Simulation summary

When undoped AgGaTe2 (I-42d) is measured, the band gap is 1.32 eV. HSE06 predicts that Se incorporated on the Ga sublattice in chalcopyrite AgGaTe₂ (1-in-8 replacement) has a calculated largest energy gap near the Fermi level of 0.549 eV, a calculated gap between the highest occupied and lowest unoccupied levels of 0.517 eV, a total spin moment m_s of the cell of 1 μB and a maximum spin magnetic moment on a single atom of 0.325 μB.
BLYP predicts that sinoite (Si₂N₂O) has a calculated largest energy gap near the Fermi level of 5.308 eV and a calculated gap between the highest occupied and lowest unoccupied levels of 5.308 eV.
r²SCANh predicts that Cd incorporated on the Al sublattice in ZnAlAsS (R3m, rhombohedral) (1-in-16 replacement) (remark: doubtful: the k-mesh, or the interpolation on it, may be too coarse) has a calculated largest energy gap near the Fermi level of 1.644 eV, a total spin moment m_s of the cell of 1 μB and a maximum spin magnetic moment on a single atom of 0.087 μB.
PBEsol gives a neutral O interstitial in Ga5AlAs5Sb (Pm) (24-atom cell) a calculated largest energy gap near the Fermi level of 0.248 eV and a calculated gap between the highest occupied and lowest unoccupied levels of 0.248 eV.
Experiment gives undoped GaTe (C2/m) a band gap of 1.66 eV (298 K). rVV10 predicts that Hg incorporated on the Ga sublattice (site 1 of 3) in monoclinic GaTe (1-in-18 replacement) has a calculated largest energy gap near the Fermi level of 0.336 eV and a calculated gap between the highest occupied and lowest unoccupied levels of 0.000 eV.
HSE06 predicts that Li substituting for Zn in NaZnP (P63/mmc) (1 in 8) (remark: doubtful: a missing or small moment may come from starting with too little spin, or none) has a calculated largest energy gap near the Fermi level of 1.889 eV, a total spin moment m_s of the cell of 0.000 μB and a maximum spin magnetic moment on a single atom of 0.000 μB.
DD-r²SCANH gives CsNaPH (P3m1, trigonal) a calculated largest energy gap near the Fermi level of 2.769 eV and a calculated gap between the highest occupied and lowest unoccupied levels of 2.769 eV.
HSE06 gives GaAl2AsSb2 (Cm) a calculated largest energy gap near the Fermi level of 1.413 eV and a calculated gap between the highest occupied and lowest unoccupied levels of 1.413 eV.
HSE06 gives a neutral N monovacancy (next to 1 Al, 1 In and 4 Mg) in Mg₃InAlN₄ (Cc, monoclinic) (36-atom supercell) a calculated largest energy gap near the Fermi level of 2.385 eV and a calculated gap between the highest occupied and lowest unoccupied levels of 0.000 eV.
HSE06 predicts that a neutral Pb interstitial in Ba₃Ti₂PbO₉ (P-3m1, trigonal) (30-atom supercell) has a calculated largest energy gap near the Fermi level of 3.061 eV and a calculated gap between the highest occupied and lowest unoccupied levels of 3.061 eV.
r²SCAN+rVV10 gives Cs incorporated on the Ba sublattice (6-fold site) in Ba₃MoO₆ (P2₁/c, monoclinic) (1-in-12 replacement) a calculated largest energy gap near the Fermi level of 1.857 eV and a calculated gap between the highest occupied and lowest unoccupied levels of 0.565 eV.
r²SCAN+SOC gives a neutral S monovacancy (site 2 of 3) in a sheet of ZrReS₄ (36-atom supercell) a calculated largest energy gap near the Fermi level of 0.262 eV and a calculated gap between the highest occupied and lowest unoccupied levels of 0.262 eV.
In the lab, undoped Zn2SiO4 (willemite, R-3) shows a band gap of 5.4 eV. mTASK gives Se incorporated on the O sublattice (site 1 of 4) in Zn₂SiO₄-V (1-in-16 replacement) a calculated largest energy gap near the Fermi level of 3.027 eV and a calculated gap between the highest occupied and lowest unoccupied levels of 3.027 eV.
LDA gives YGa2AlN4 (Pmm2) a calculated largest energy gap near the Fermi level of 1.574 eV and a calculated gap between the highest occupied and lowest unoccupied levels of 1.574 eV.
LDA gives Al₂PN (Cm, monoclinic) a calculated largest energy gap near the Fermi level of 2.074 eV and a calculated gap between the highest occupied and lowest unoccupied levels of 2.074 eV.
r²SCANh predicts that ScInGaN₃ (C2/m, monoclinic) has a calculated largest energy gap near the Fermi level of 2.633 eV and a calculated gap between the highest occupied and lowest unoccupied levels of 2.633 eV.
In experiments on undoped VMoO5 (P4/n), the band gap is 1.6 eV (photoacoustic spectroscopy). AK13 gives F incorporated on the O sublattice (1-fold site) in VMoO₅ (P4/n, tetragonal) (with 5% fluorine) (remark: doubtful) a calculated largest energy gap near the Fermi level of 1.249 eV.
HSE06 predicts that BiAlF₆ (R-3, rhombohedral) has a calculated largest energy gap near the Fermi level of 7.171 eV and a calculated gap between the highest occupied and lowest unoccupied levels of 7.171 eV.
DD-r²SCANH predicts that CaWO₄ (C2/c, monoclinic) has a calculated largest energy gap near the Fermi level of 6.711 eV and a calculated gap between the highest occupied and lowest unoccupied levels of 6.711 eV.
PBEsol+D3(BJ) gives Ga substituting for Cu in CuBC4N4 (P-43m) (1 in 4) a calculated largest energy gap near the Fermi level of 2.420 eV and a calculated gap between the highest occupied and lowest unoccupied levels of 0.000 eV.
HSE06 predicts that C incorporated on the N sublattice (site 1 of 4) in In₄Ga₃N₇ (I-4m2, tetragonal) (with 7.14% carbon) has a calculated largest energy gap near the Fermi level of 0.331 eV and a calculated gap between the highest occupied and lowest unoccupied levels of 0.000 eV.
HSE06 gives a neutral Cs antisite on the Rb site (site 2 of 2) in CsRb₂YI₆ (R3, rhombohedral) (30-atom supercell) a calculated largest energy gap near the Fermi level of 4.609 eV and a calculated gap between the highest occupied and lowest unoccupied levels of 4.609 eV.
DD-r²SCANH predicts that a neutral Mg monovacancy in K₂Mg₂Si₂O₇ (P-31m, trigonal) (39-atom supercell) has a calculated largest energy gap near the Fermi level of 6.428 eV, a calculated gap between the highest occupied and lowest unoccupied levels of 0.000 eV, a total spin moment m_s of the cell of 2 μB and a maximum spin magnetic moment on a single atom of 0.284 μB.
r²SCAN+rVV10 predicts that HfZrN2O (I4mm) has a calculated largest energy gap near the Fermi level of 2.177 eV and a calculated gap between the highest occupied and lowest unoccupied levels of 2.177 eV.
PBEsol predicts that Au incorporated on the Sc sublattice (site 1 of 2) in Y₃ScO₆ (R-3, rhombohedral) (1-in-4 replacement) has a calculated largest energy gap near the Fermi level of 2.170 eV and a calculated gap between the highest occupied and lowest unoccupied levels of 0.676 eV.
In experiments on undoped Ba3V2O8 (R-3m), the band gap is 3.8 eV (powder, diffuse reflectance). MS-PBEl predicts that Ir incorporated on the vanadium sublattice in Ba₃V₂O₈ (R-3m, rhombohedral) (1-in-8 replacement) has a calculated largest energy gap near the Fermi level of 1.830 eV and a calculated gap between the highest occupied and lowest unoccupied levels of 1.541 eV.
Hartree-Fock predicts that Co incorporated on the Al sublattice in WAlO₄ (C2/m, monoclinic) (1-in-8 replacement) (remark: doubtful: the cells may differ in a second way, such as a distortion that only some of them made, so their differences needn't come from the stated change) has a calculated largest energy gap near the Fermi level of 9.401 eV and a calculated gap between the highest occupied and lowest unoccupied levels of 9.401 eV.
HSE06+D3(BJ) predicts that CoN2O2I (Pnma) has a calculated largest energy gap near the Fermi level of 2.484 eV and a calculated gap between the highest occupied and lowest unoccupied levels of 2.484 eV.
vdW-DF-cx predicts that La₃ZnAlS₇ (P6₃, hexagonal) has a calculated largest energy gap near the Fermi level of 2.248 eV and a calculated gap between the highest occupied and lowest unoccupied levels of 2.248 eV.
r²SCAN gives Mg3Ta6O11 (P-3m1) a calculated largest energy gap near the Fermi level of 0.670 eV and a calculated gap between the highest occupied and lowest unoccupied levels of 0.670 eV.
DSH gives a neutral Zr monovacancy in ordered Hf₀.₅Zr₀.₅O₂ (I4₁md, tetragonal) (48-atom supercell) (remark: doubtful) a calculated largest energy gap near the Fermi level of 3.821 eV.
In experiments on undoped BiNbO4 (P-1), the band gap is 3.36 eV (powder, diffuse reflectance). r²SCAN+D3(BJ) gives Ir substituting for Nb (site 1 of 2) in BiNbO4 (P-1) (1 in 4) (remark: doubtful) a calculated largest energy gap near the Fermi level of 1.213 eV.